Formula, Space group, System, Method, Theoretical E_gap [eV], experiment
ordered Cu2HgSiS2Te1.5Se0.5, P1, -, r²SCAN, 0.33, -
Sc4TeSe, Cmcm, -, r²SCAN+SOC, 0.00, -
Pb6S5Te, P2/m, "(1 1 0) surface plane, 11.0-Å-thick slab", HSEsol+SOC, 0.88, -
Ga2Co, I4/mmm, "(1 0 0) surface plane, 4.0-Å-thick slab", r²SCAN+rVV10, 0.00, -
CuBa2O4, I4/mmm, "(0 0 1) surface plane, 19.1-Å-thick slab", rev-vdW-DF2, 0.00, -
ordered Sr0.5Ca1.5Si, Pmc2_1, -, LDA, 0.35, -
BaMgF4, Cmc21, -, HSE, 9.16, optical gap = 9.5 eV (absorption onset from transmission and excitation spectra)
ordered Zn0.625Cd0.375S, Cm, -, BLYP, 1.83, -
Al2Pt4YMg, R-3m, "(11-20) surface plane, 8.6-Å-thick slab", r²SCAN+D3(BJ)-ATM, 0.00, -
WTa2, P-3m1, "(11-20) surface plane, 9.1-Å-thick slab", HISS, 0.00, -
K2HOBr, P2_1/m, "(0 1 0) surface plane, 6.3-Å-thick slab", HSE, 4.29, -
SnPdAg2, P-6m2, "(11-20) surface plane, 9.0-Å-thick slab", HSE, 0.00, -
ScZr5Ru4, P4/mmm, -, SG4, 0.00, -
AlNi2V, Fm-3m, "(1 1 0) surface plane, 10.1-Å-thick slab", LDA, 0.00, "bulk AlNi2V (Heusler, Fm-3m): band gap = 0 eV (a metal, no gap)"
Cd3Gd, P6_3/mmc, "(10-10) surface plane, 11.4-Å-thick slab", GGA-PBEsol, 0.00, -
Mo2Mn2CrFe, C2/m, -, MS2, 0.00, -
IrTi4Zr, C2/m, "(0 1 0) surface plane, 9.0-Å-thick slab", HSE12, 0.00, -
Hf2La2O5Se2, I4/mmm, "(1 0 1) surface plane, 8.0-Å-thick slab", HISS+SOC, 3.15, -
Mg2CdSe3, Cc, "(010) surface, 19.0 Å film", N12-SX, 3.13, -
Hf4FePt, P4/mcc, "(101) surface, 8.3 Å film", HSE, 0.00, -
Cu2YMg4, R-3m, "(10-11) surface plane, 4.1-Å-thick slab", HSE, 0.00, -
V3Mo, Cmcm, -, HSE, 0.00, -
vanadia, P2_1/c, "two-dimensional (2D) nanosheet, 1-layer", LDA, 2.31, bulk V2O5 (Pmmn): band gap = 2.3 eV
Sr2GeNAs, P2_1/m, -, HSE, 0.58, -
Al2B4N5P, R3, "two-dimensional (2D) nanosheet, number of layers: 2", HSE06+D3, 2.03, -
BaPdS2, Cmcm, "(110) surface, 5.7 Å film", HSE, 1.76, -
Ir2TaZr, P4/mmm, -, optB88-vdW, 0.00, -
Bi2ZnSrBa, Cmc2_1, -, M06-SX, 0.39, -
Pt2YCa, -, "(110) surface slab, approximately 10 Å thick, indexed in the ordered unit cell, with Sc on the outermost Ca sites", HSE, 0.00, -
AgScGe, P-62m, "(10-10) surface plane, 7.9-Å-thick slab", r²SCAN, 0.00, -
In4GaAs5, I-4, "(100) surface, 19.0 Å film", HSE, 1.23, "In0.8Ga0.2As (alloy, zinc blende, F-43m): band gap = 0.56 eV (film, 77 K, photoluminescence)"
NiRhSi4, R-3m, -, r²SCAN, 0.00, -